Calculated properties

## SrPb2Zr2Nb2O12 [R-3m]
DFT-PBEsol results
density: 6.662 g/cm³
mean distance to the nearest neighbour: 2.123 Å
lattice constant a: 5.767 Å
lattice constant c: 27.58 Å
mean distance from the Pb site to its 12 nearest neighbours: 2.867 Å

## HP3-SiS2
DFT (LDA) results
density: 2.463 g/cm³
mean distance to the nearest neighbour: 2.129 Å
lattice constant a: 5.371 Å
lattice constant c: 8.618 Å
mean distance from the S site to its 2 nearest neighbours: 2.129 Å
lab value: a = 5.42, c = 8.718 Å (X-ray diffraction); SiS2 (orthorhombic, Ibam): density = 2.02 g/cm³